Calculated properties

[PBE] ScTaN2F2 [#115]: density = 6.983 g/cm³, mean distance to the nearest neighbour = 2.027 Å, lattice constant a = 3.576 Å, lattice constant c = 5.429 Å, mean distance from the Sc site to its 4 nearest neighbours = 2.022 Å
[MACE-MPA-0 (machine-learned potential)] Li2CoMn3O8 [#166], +1% uniaxial strain along [11-20]: energy relative to the unstrained cell = 0.034 meV/atom, uniaxial stress, positive in tension = 0.749 GPa
[PBE] zinc blende GaN, +2.25% uniaxial strain along [111]: energy relative to the unstrained cell = 6.089 meV/atom, uniaxial stress, positive in tension = 7.448 GPa
[rev-vdW-DF2] cubic perovskite KNbO3, -1.6% uniaxial strain along [111] (remark: doubtful: the result may have an error that comes from the set-up or the analysis): mean electron effective mass = 0.38 m_e
[PET-OMat-S (machine-learned potential)] Sc6InN7 [#166], +1.5% uniaxial strain along [11-20]: volume = 11.8 Å³/atom
[PBEsol] V3Mo2N5 [R-3m], on the lattice of Ti3Mo2N5: mean distance to the nearest neighbour = 2.093 Å, mean distance from the V site to its 6 nearest neighbours = 2.079 Å
[PBEsol] WMo2N3 [#164], -0.8% biaxial strain in the (0001) plane: lattice constant a = 2.810 Å, lattice constant c = 17.12 Å, density = 11.85 g/cm³, mean distance to the nearest neighbour = 2.155 Å, shortest distance from Mo to its first shell of neighbours = 2.149 Å, longest distance from Mo to its first shell of neighbours = 2.174 Å
[AM05] La3YO6 [#156], +1% biaxial strain in the (0001) plane: volume = 15.5 Å³/atom
[PBE] Ag2GaSn [#187]: calculated band gap = 0.00 eV
[PBEsol] Na2Mn3TaO8 [#166] (remark: not the ground state): formation energy = -1.94 eV/atom
[PBEsol] chalcopyrite CdGeAs2, +1.5% biaxial strain in the (001) plane: energy relative to the unstrained cell = 2.576 meV/atom, mean in-plane stress, positive in tension = 1.116 GPa
[PET-OMat-S+D3(BJ) (machine-learned potential)] WMoS2Te2 [P3m1], +3% biaxial strain in the (0001) plane: lowest optical phonon at the zone centre (negative if imaginary) = 26.16 cm⁻¹
[rev-vdW-DF2] Sn2SbS2I3 [Cmcm], +3% biaxial strain in the (010) plane: calculated band gap = 0.48 eV; vs measured: unstrained Sn2SbS2I3 (orthorhombic, Cmcm): band gap 1.77 eV
[PBE0] CdMnSe2 [#8], +0.75% uniaxial strain along [001]: largest spin moment on one atom = 4.332 μB
[PBEsol] In2GaP3 [P3m1]: lattice constant a = 4.053 Å, lattice constant c = 9.958 Å, density = 4.599 g/cm³, mean distance to the nearest neighbour = 2.447 Å, shortest distance from Ga to its first shell of neighbours = 2.351 Å, longest distance from Ga to its first shell of neighbours = 2.444 Å
[PBEsol] Co3NiGe4 [#146], -1.6% biaxial strain in the (0001) plane: strain normal to the (0001) plane = 1.369 %
[rigid-ion Morse (force field)] Ba2ZrTiO6 [#225], at 10 GPa: volume = 13.0 Å³/atom
[PBEsol] Co6Ag [#164]: net magnetic moment = 1.36 μB/atom
[r2SCAN] Zr2TiGeO8 [Cm], at 10 GPa: lattice constant a = 12.40 Å, lattice constant b = 3.774 Å, lattice constant c = 6.683 Å, density = 4.787 g/cm³, mean distance to the nearest neighbour = 1.867 Å, shortest distance from O to its first shell of neighbours = 1.756 Å
[r2SCAN] Cu2S [P43212], -1% uniaxial strain along [110]: lattice constant a = 4.048 Å, lattice constant c = 10.64 Å, density = 6.063 g/cm³, mean distance to the nearest neighbour = 2.271 Å, shortest distance from Cu to its first shell of neighbours = 2.270 Å, longest distance from Cu to its first shell of neighbours = 2.754 Å; vs measured: Cu2S (tetragonal, P41212): density 5.93 g/cm³ (quenched high-pressure form, specific gravity); unstrained Cu2S (P43212): a = 3.996, c = 11.287 Å (diffraction)
[PET-OMAD-S (machine-learned potential)] Ga3P2Sb [#119], on the lattice of Ga3As2Sb: elastic constant C44 = 42.06 GPa, Poisson's ratio (Hill average) = 0.195, longitudinal speed of sound in a polycrystal = 4.492 km/s, transverse speed of sound in a polycrystal = 2.766 km/s, elastic Debye temperature = 312.6 K
[revTPSS] WMoN2 [#156], P3m1 order with 12% unlike pairs: density of states within about 0.4 eV of the Fermi level = 0.370 states/eV per atom
[r2SCAN] WZrS4, nanosheet (remark: doubtful: it includes the strain energy of another functional's geometry): formation energy = -1.10 eV/atom
[PBE] Zr2N2S [P63/mmc] (remark: doubtful): formation energy = -1.74 eV/atom
[GFN1-xTB (tight binding)] SnSi4C5 [P3m1]: volume = 11.7 Å³/atom
[HSE06@PBE] InGaS2 [#187], -1.2% uniaxial strain along [0001]: calculated band gap = 1.69 eV
[LDA] Ni3Sn4 [#12], -2% biaxial strain in the (100) plane: density of states within about 0.2 eV of the Fermi level = 0.372 states/eV per atom, energy relative to the unstrained cell = 9.377 meV/atom, mean in-plane stress, positive in tension = -4.473 GPa
[MACE-MPA-0 (machine-learned potential)] Pr2O3 [#164]: volume = 16.1 Å³/atom; vs measured: Pr2O3 (P321): volume 15.40 Å³/atom (diffraction)
[mBJ] smithsonite (ZnCO3), -3% biaxial strain in the (10-10) plane: mean electron effective mass = 0.93 m_e
[RPBE] Cs2TaNbO6 [#123] (remark: without LO-TO splitting): highest zone-center phonon frequency = 615 cm-1
[PW91] CdMnTe2 [#47]: volume = 27.0 Å³/atom
[PBEsol] Ba3Sn2O7 [#139]: formation energy = -2.39 eV/atom